When a substitutional aluminum impurity at the mercury site (Al_{Hg}) in Ga2HgS2Se2 (C2) (sublattice concentration 1/5) is calculated with HSE06, the calculated widest gap in the density of states around EF is 2.172 eV and the calculated energy gap between occupied and unoccupied states is 0.000 eV.
We ran r²SCAN+rVV10 on AlAgTe2 (I-42d) and found that its calculated widest gap in the density of states around EF is 1.658 eV and its calculated energy gap between occupied and unoccupied states is 1.658 eV. In the lab, it shows a band gap of 2.35 eV.
We ran HSE06 on a substitutional selenium impurity at the tellurium site (Se_{Te}) (site 1 of 2) in Zn5CdS4Te2 (P3m1) (sublattice concentration 1/8) and found that its calculated widest gap in the density of states around EF is 1.215 eV and its calculated energy gap between occupied and unoccupied states is 1.215 eV.
We ran HISS on Ga3Fe (P42/mnm) and found that its calculated widest gap in the density of states around EF is 1.046 eV and its calculated energy gap between occupied and unoccupied states is 1.046 eV.